First-principles data

BaAuSb (barium gold antimonide) (P-6m2)
functional: r2SCAN+rVV10
dip position in the reflection spectrum: 420 nm
dip reflectivity R_dip: 35 %

Rb₂NaAgF₆ (rubidium sodium silver fluoride) (Fm-3m)
functional: DFT (r2SCAN)
VB1–VB2 splitting in the spin channel of the VBM: 0.00 eV

Mg₂Ag₃Zn intermetallic (Cmmm)
functional: DFT (r2SCAN)
hyperbolic bandwidth: 0.00 eV
average interband dielectric loss factor ε″ over the 800–2500 nm band: 36

Rb2MoBr6 (Fm-3m)
functional: r2SCAN+U+rVV10
saturation magnetization: 0.082 T

C11H14N2O3 (P1)
functional: r2SCAN+rVV10
V/N: 9.2 Å3/atom

Pd₃GaAs (palladium gallium arsenide) (Pmc2₁)
functional: DFT (r2SCAN)
interband part of Im ε(ω) at a photon energy of 3 eV: 12
interband part of Im ε(ω) at a photon energy of 5 eV: 5.3

CaIn4 (C2/m)
functional: DFT (r2SCAN)
real part of the relative permittivity at 633 nm: -7.8
dielectric loss factor ε″ at 633 nm wavelength: 37

Cs3Tl2InCl6 (C2/m)
functional: DFT (r2SCAN)
band gap Eg neglecting spin-orbit coupling (r2SCAN): 3.19 eV

Ba₄RhCu₂Zn intermetallic (P-6m2)
functional: r2SCAN+rVV10
dNN(Cu–Zn): 2.54 Å
dNN(Rh–Cu): 2.54 Å
dNN(Ba–Cu): 3.25 Å

YMg5Pd (Cmcm)
functional: DFT (r2SCAN)
interband part of Im ε(ω) at a photon energy of 3 eV: 6.3
interband part of Im ε(ω) at a photon energy of 5 eV: 2.8

Zr₄NiSi₄ (zirconium nickel silicide) (C2/m)
functional: DFT (r2SCAN)
Drude plasma frequency: 3.15 eV
Fermi velocity vF (rms): 3.30 ×10⁵ m/s
λ × ρ0: 18.0 ×10⁻¹⁶ Ω m²
plasma frequency along the direction where it is lowest: 2.72 eV
maximum Drude plasma frequency: 3.72 eV
resistivity scaling figure of merit ρλ for the best axis: 12.9 ×10⁻¹⁶ Ω m²

MgV3O6 (P1)
functional: hybrid DFT (HSE06)
calculated minimum direct band gap: 1.96 eV

LaGaSb₂ (lanthanum gallium antimonide) (C222₁)
functional: r2SCAN+rVV10
number of 5d electrons per lanthanum atom in filled states: 2.2
centroid of the occupied La 5d PDOS (EF = 0): -2.28 eV
number of 4f electrons per lanthanum atom in filled states: 0.2
centroid of the occupied La 4f PDOS (EF = 0): -1.32 eV
number of 4s electrons per gallium atom in filled states: 1.2
centroid of the occupied Ga 4s PDOS (EF = 0): -5.91 eV

Mg₂ZnSi₂ (magnesium zinc silicide) (P-1)
functional: DFT (r2SCAN)
average QTAIM atomic volume of Mg: 6.7 Å³
average QTAIM atomic volume of Zn: 17.0 Å³
average QTAIM atomic volume of Si: 29.3 Å³

L12 Tl₃Y
functional: DFT (r2SCAN)
real part of the relative permittivity at 633 nm: -18
dielectric loss factor ε″ at 633 nm wavelength: 19

Pd₂Au₃Bi₂ intermetallic (P-1)
functional: DFT (r2SCAN)
volume-specific absorption cross-section σ_abs/V of a small sphere in H₂O (400–700 nm): 15 μm²/μm³
volume-specific absorption cross-section σ_abs/V of a small sphere in H₂O (700–1350 nm): 4.6 μm²/μm³

Ho₅NiPb₃ intermetallic (P6₃/mcm)
functional: DFT (r2SCAN)
interband part of Im ε(ω) at a photon energy of 3 eV: 12
interband part of Im ε(ω) at a photon energy of 5 eV: 9.7

YbPdO3 (Cmcm)
functional: DFT (r2SCAN)
DOS at EF with SOC: 0.74 per eV per atom

RhAuAl2 (Cm)
functional: DFT (r2SCAN)
volume-specific absorption cross-section σ_abs/V of a small sphere in H₂O (400–700 nm): 13 μm²/μm³
volume-specific absorption cross-section σ_abs/V of a small sphere in H₂O (700–1350 nm): 5.2 μm²/μm³

BaTcBr₆ (barium technetium bromide) (C2/m)
functional: r2SCAN+rVV10
average QTAIM atomic volume of Ba: 28.8 Å³
average QTAIM atomic volume of Tc: 13.7 Å³
average QTAIM atomic volume of Br: 33.8 Å³

Pd₆InAl intermetallic (P4/mmm)
functional: DFT (r2SCAN)
reflectivity at 450 nm: 60 %
reflectivity at 550 nm: 67 %
reflectivity at 633 nm: 65 %
reflectivity at 650 nm: 64 %

Li₅VCl₈ (lithium vanadium chloride) (Cmmm)
functional: hybrid DFT (HSE06)
calculated minimum direct band gap: 3.08 eV

beta-V2O5 (P21/m)
functional: hybrid DFT (HSE06)
calculated minimum direct band gap: 3.21 eV
bandgap calculated with spin–orbit coupling (SOC): 2.89 eV
experiment: V2O5 (Pmmn): smallest direct gap = 2.3 eV (powder, diffuse reflectance), band gap = 2.2 eV (indirect)

K2BiScSe4 (P2/m)
functional: r2SCAN+rVV10
electron effective mass me* along the b direction: 0.42 m₀
effective electron mass at 2° to the [101] direction: 1.5 m₀
effective electron mass at 7° to the [10−1] direction: 18 m₀

CuAl(SO4)2Cl·14H2O (P-1)
functional: r2SCAN+rVV10
calculated minimum direct band gap: 1.77 eV

SrCu₄Ga₂ intermetallic (I4/mcm)
functional: DFT (r2SCAN)
reflectivity at 450 nm: 45 %
reflectivity at 550 nm: 45 %
reflectivity at 633 nm: 61 %
reflectivity at 650 nm: 66 %

CsAgPb2Br6 (R3)
functional: r2SCAN+rVV10
number of 5p electrons per cesium atom in filled states: 6.0
mean energy of the filled cesium 5p states measured from the valence band edge: -7.43 eV
number of 4d electrons per silver atom in filled states: 9.9
mean energy of the filled silver 4d states measured from the valence band edge: -1.90 eV
number of 6s electrons per lead atom in filled states: 2.0
mean energy of the filled lead 6s states measured from the valence band edge: -6.81 eV

dhcp La (P6₃/mmc)
functional: DFT (r2SCAN)
volume-specific absorption cross-section σ_abs/V of a small sphere in H₂O (400–700 nm): 13 μm²/μm³
volume-specific absorption cross-section σ_abs/V of a small sphere in H₂O (700–1350 nm): 3.2 μm²/μm³

MoNa₃O₄F (Pnma)
functional: hybrid DFT (HSE06)
calculated minimum direct band gap: 6.23 eV
bandgap calculated with spin–orbit coupling (SOC): 6.21 eV

AgAsOF4 (P21/c)
functional: DFT (r2SCAN)
effective mass of electrons: 0.51 m₀

IrI₄ (iridium iodide) (C2/m)
functional: r2SCAN with spin–orbit coupling
valence-band spin splitting: 0.00 meV
valence-band spin-splitting coefficient α: 0.00 eV Å
magnitude of the conduction-band spin splitting: 0.00 meV
spin-splitting strength α in the conduction band: 0.00 eV Å

cubic perovskite PuBaO₃
functional: r2SCAN+U
dNN(Pu–O): 2.21 Å
dNN(Ba–O): 3.12 Å